orthorhombic CuGeO3 (Pmma) (-1% uniaxial strain along [010]) was studied in r2SCAN+D3(BJ) (remark: not the ground state), where its cell length a equals 8.281 Å, its length of lattice vector b equals 2.908 Å, its cell parameter along the c axis equals 4.859 Å, its mass density equals 5.228 g cm⁻³, its mean nearest-neighbor separation equals 1.785 Å and its shortest O nearest-neighbour distance equals 1.743 Å. Experiment gives CuGeO3 (Pmma) a = 8.475, b = 2.943, c = 4.802 Å (on the paper's own axes). Experiment gives unstrained CuGeO3 (Pmma) a density of 5.1 g/cm³ (300 K).

Within PET-OMAD-S (machine-learned potential), Li2O (Fm-3m, #225) (uniaxial [110] strain of +0.8%) is found to have a mean atomic volume of 8 A^3/atom. In experiments on unstrained Li2O (Fm-3m), the volume is 8.22 Å³/atom (diffraction).

InBi2ScO6 (R3, #146) was studied in GGA-PBEsol, where its static εr equals 38.

Within DFT-LDA, LaAsO3 (R3m, #160) is found to have a me* of 1.03 mₑ.

Within GGA-PBEsol, Sn4STe3 (R-3m, #166) (uniaxial [11-20] strain of +2%) is found to have a mean atomic volume of 29 A^3/atom.

Within r2SCAN-L, SnGe3 (P3m1, #156) is found to have a D(E) averaged from about 0.2 eV below to about 0.2 eV above EF of 0.055 states/eV per atom.

NiAs-type SnCu (P63/mmc) was studied in HSE, where its min. optical phonon freq. at Γ (imag. as negative) equals 100.5 cm-1.

NiPtCo2Ru2 (P4/mmm, #123) was studied in PET-OMat-S (machine-learned potential), where its min. optical phonon freq. at Γ (imag. as negative) equals 99.12 cm-1.

CdS (P4_2/mnm, #136) was studied in PET-MAD-S 1.6 (machine-learned potential), where its lattice thermal conductivity at 300 K, averaged over x, y and z equals 4.687 W/(m·K), its κL perpendicular to c at 300 K equals 4.406 W/(m·K), its c-axis lattice thermal conductivity at 300 K equals 5.248 W/(m·K) and its average κL at 300 K (isotopically pure) equals 4.788 W/(m·K). When CdS (P63mc) is measured, the thermal conductivity is 20 W/(m K) (283 K, handbook value). When CdS (greenockite, P63mc) is measured, the thermal conductivity is 14 W/(m K) (in the basal plane) and the thermal conductivity is 16 W/(m K) (along c).

Within MACE-MPA-0 (machine-learned potential), AlAgSe2 (P3m1, #156) (uniaxial [1-100] strain of +1%) is found to have a strain energy per atom of 0.283 meV/atom and a uniaxial stress σ (positive in tension) of 0.414 GPa.

Within HSE, AlCoCaSi2 (I-4m2, #119) is found to have a min. optical phonon freq. at Γ (imag. as negative) of 142.1 cm-1.

Within GGA-PBEsol, Fe4Al3 (I4/mmm) is found to have a mean atomic volume of 12 A^3/atom.

Within GGA-PBEsol, GaCuPt2 (Pmmm, #47) is found to have a min. optical phonon freq. at Γ (imag. as negative) of 75.14 cm-1.

Within DFT-LDA, Al2SiTe (I-42d, #122) is found to have a Debye temperature derived from elastic moduli of 335.9 K.

Within SevenNet-l3i5 (machine-learned potential), PbVO2 (R-3m, #166) (uniaxial [11-20] strain of -1%) (remark: without LO-TO splitting) is found to have a highest phonon wavenumber at q = 0 (without LO–TO splitting) of 477 cm-1.

Cu2CaSe2 (P-3m1, #164) was studied in SevenNet-0 (machine-learned potential), where its mean atomic volume equals 20 A^3/atom.

Within MACE-MPA-0 (machine-learned potential), BiScBa2O6 (Fm-3m, #225) is found to have a bulk modulus B0 of 116 GPa.

Within PET-OMAD-S (machine-learned potential), AlPd2Y (P6_3/mmc, #194) (under an applied pressure of 6 GPa) is found to have a min. optical phonon freq. at Γ (imag. as negative) of 84.90 cm-1.

Within HISS, Ta2Cr2C3 (C2/m, #12) (+3% equibiaxial strain in (010)) is found to have a D(E) averaged from about 0.2 eV below to about 0.2 eV above EF of 0.175 states/eV per atom, a strain energy per atom of 34.70 meV/atom and a mean in-plane stress σ∥ (positive = tensile) of 16.63 GPa.

Si3GeO8 (P1) was studied in HSE, where its calculated energy gap equals 7.0 eV.

Within WC, InSnSb (P63mc) is found to have a formation energy per atom of 0.0 eV atom⁻¹.

Within PET-OMat-S (machine-learned potential), Cu4SnPbS6 (Cm) is found to have a formation energy per atom of -0.3 eV atom⁻¹.

Ta3TiSi2 (Fmm2, #42) (+0.5% equibiaxial strain in (001)) was studied in r²SCAN (remark: without LO-TO splitting), where its highest phonon wavenumber at q = 0 (without LO–TO splitting) equals 431 cm-1.

Within GGA-PBEsol, Sn2Cu2Eu (C2/m, #12) is found to have a min. optical phonon freq. at Γ (imag. as negative) of 83.36 cm-1.

AuRbKBr3F (Pm, #6) was studied in optB88-vdW, where its D(E) averaged from about 0.2 eV below to about 0.2 eV above EF equals 0.422 states/eV per atom.

Within GGA-PBEsol, RuCeBa2O6 (Fm-3m, #225) is found to have a mass density of 6.941 g cm⁻³, a mean nearest-neighbor separation of 2.195 Å, a cell length a of 8.366 Å and an average nearest-neighbor distance at the 6-coordinate Ce site of 2.209 Å.

Within HSE, HfLaAs (P4/nmm, #129) (remark: without LO-TO splitting) is found to have a highest phonon wavenumber at q = 0 (without LO–TO splitting) of 187 cm-1.

Within r²SCAN, Ni2C (P-62m, #189) is found to have a formation energy per atom of 0.4 eV atom⁻¹.

Within GGA-PBEsol, Al2InPAs2 (Imm2, #44) (under an applied pressure of 1 GPa) is found to have a calculated minimum direct energy gap of 1.527 eV.

Within PET-MAD-S 1.6 (machine-learned potential), GeSiO4 (Cmmm, #65) is found to have a mean atomic volume of 9 A^3/atom.

AuPtSr4 (P4/mmm, #123) was studied in MACE-MPA-0 (machine-learned potential), where its min. optical phonon freq. at Γ (imag. as negative) equals 40.52 cm-1.

Hg3Cd2STe4 (R3m, #160) was studied in HSE, where its calculated minimum direct energy gap equals 0.180 eV.